First-principles data

crystal & symmetry & system & functional & volume [Å³ per atom] & observed \\
\hline
rhombohedral In7NAs6 & R3, #146 & - & GFN1-xTB (tight binding) & 26 & - \\
CrB-type SrSi & Cmcm, #63 & - & DFT-LDA & 26 & volume = 27.64 Å³/atom (diffraction) \\
La3Y3Zn3AlGa2 & Imm2 & - & MACE-MPA-0 (machine-learned potential) & 25 & - \\
PbGe3Si & Imm2 & -3% uniaxial strain along [010] & r²SCAN & 25 & - \\
eta-AuSn4 & Ccce, #68 & +1.6% uniaxial strain along [001] & r²SCAN & 26 & unstrained AuSn4 (Aea2): volume = 24.84 Å³/atom (diffraction) \\
trigonal InGeTe3 & P-31m, #162 & - & rVV10 & 33 & - \\
trigonal MgLaAg2Cu2 & P-3m1, #164 & - & HSE & 20 & - \\
ZnRuGa & Cmcm & - & HSEsol & 14 & - \\
CaLa2SnN & P4/mmm & - & HISS & 26 & - \\
orthorhombic AlCoRhNi & Pmmm, #47 & - & PET-OMat-S (machine-learned potential) & 12 & - \\
monoclinic AgHgInS3 & Cm, #8 & - & r²SCAN & 25 & - \\
orthorhombic In2Ga2N3As & Pmm2, #25 & +2.4% biaxial strain in the (010) plane & PET-OMAD-S (machine-learned potential) & 16 & - \\
rhombohedral NaICl6 & R-3, #148 & - & PBEsol+SOC & 28 & - \\
LaNiGa & P4/nmm & - & GGA-PBEsol & 19 & LaNiGa (P21/c): volume = 20.64 Å³/atom (diffraction) \\
rhombohedral In4AlPSb4 & R3m, #160 & - & r²SCAN & 32 & - \\
rhombohedral Ag3Si2 & R-3m, #166 & - & r²SCAN & 16 & - \\